DFT results

| crystal | symmetry | measured | theory | bulk modulus K [GPa] |
|---|---|---|---|---|
| Al2Ti5N3 | R-3m | - | r2SCAN meta-GGA | 182 |
| TaSiAs | No. 129 | - | r2SCAN+rVV10 | 174 |
| Ce(CO3)(OH)2 | No. 4 | - | r2SCAN+rVV10 | 71 |
| Nb2N3 | P-4m2 | Nb2N3 (Pnma): bulk modulus 300 GPa (compression in a diamond anvil cell) | DFT (PBEsol) | 334 |
| Li8Cd2As2Se3 | R-3m | - | r2SCAN+rVV10 | 41 |
| Fe10Pd17Al3 | No. 35 | - | r2SCAN meta-GGA | 172 |
| Zn5S3F4 | No. 115 | - | r2SCAN+rVV10 | 83 |
| CaO (calcia) | No. 194 | CaO (Fm-3m): bulk modulus 111 GPa (300 K) | r2SCAN meta-GGA | 113 |
| Hf2Pt2Cu2InAl | P-4m2 | - | r2SCAN meta-GGA | 168 |
| Hf2Nb5C5 | No. 2 | - | r2SCAN meta-GGA | 221 |
| Rb3Li3Fe2F12 | Ia-3d | - | r2SCAN+U | 45 |
| AlAsSe | No. 6 | - | r2SCAN+rVV10 | 26 |
| AlZr2SiTe2 | No. 115 | - | r2SCAN meta-GGA | 89 |
| ZrFe24Ni23 | Fmmm | - | DFT (PBEsol) | 202 |
| Li2MgPd2 | R-3m | - | r2SCAN meta-GGA | 68 |
| Ba2LaAg5Se6 | C2/m | - | r2SCAN+rVV10 | 51 |
| Nb4KrF22 | P-1 | - | r2SCAN+rVV10 | 12 |
| Tl8Ru8O27 | No. 115 | - | r2SCAN meta-GGA | 157 |
| Sn5O6 | No. 14 | - | r2SCAN meta-GGA | 30 |
| Ga3Al2O6(AsO4) | No. 12 | - | r2SCAN+rVV10 | 146 |
| Re7CN2 | No. 187 | - | DFT (PBEsol) | 424 |
| Ge3N4 (germanium(IV) nitride) | No. 174 | Ge3N4 (Fd-3m): bulk modulus 254 GPa (room-temperature compression curve) | r2SCAN meta-GGA | 99 |
| La2NS | P63/mmc | - | r2SCAN meta-GGA | 101 |
| Fe2Pt | P4/mmm | - | r2SCAN meta-GGA | 199 |
| KIn3Te5 | P213 | - | r2SCAN+rVV10 | 24 |
| YMg2Ni | No. 63 | - | r2SCAN meta-GGA | 54 |
| Ba3Ge4Te | No. 62 | - | r2SCAN+rVV10 | 30 |
| MoCr2 | No. 227 | - | r2SCAN meta-GGA | 273 |
| NaNi30Zn20InGe4 | No. 12 | - | r2SCAN meta-GGA | 163 |
| RbCaAs | No. 129 | - | r2SCAN+rVV10 | 24 |
| Ni3Mn3V4O16 | No. 20 | - | r2SCAN+U | 120 |
| Co3Al5O12 | No. 146 | - | r2SCAN meta-GGA | 262 |